With PBEsol, we obtain for the (010) face of Zr₂NiZnGe₂ (No. 71) (7.7 Å thin film) a theoretical Eg of 0.00 eV.

With r²SCAN+D3(BJ), we obtain for an ultrathin sheet of O1-CoO₂ (1-layer-thick film) a theoretical Eg of 0.00 eV.

With PBEsol0, we obtain for an ultrathin sheet of BiSc₃Se₂Te₂S₂ a theoretical Eg of 2.11 eV.

Calculations on tetradymite-type Bi₂Se₂Te with PBE0@PBE yield a theoretical Eg of 1.48 eV. Experimentally, Bi2Se2Te (alloy, R-3m) has a band gap of 0.25 eV (ARPES at 10-80 K).

With HSE06@PBE, we obtain for the (112̄0) face of GaAlO₃ (No. 148) (4.9 Å thin film) a theoretical Eg of 3.62 eV. As measured, GaAlO3 (alloy, R-3c) has a band gap of 6.45 eV (film, XPS energy-loss onset).

Calculations on CsHgSbSe3 (Cmc21) with AM05 yield a theoretical Eg of 0.88 eV. Measurements on CsHgSbSe3 (orthorhombic) find a band gap of 1.65 eV.

Calculations on BiSbSTe₂ (No. 160) with HSE06@PBE yield a theoretical Eg of 0.15 eV.

Calculations on ordered In₀.₂Ga₀.₈N (No. 12) with HSE06@PBE yield a theoretical Eg of 1.55 eV. In the lab, In0.2Ga0.8N (alloy, P63mc) shows a band gap of 2.4 eV (film, 298 K, n-type, corrected for Fermi energy using interpolated electron mass, resonant Raman scattering).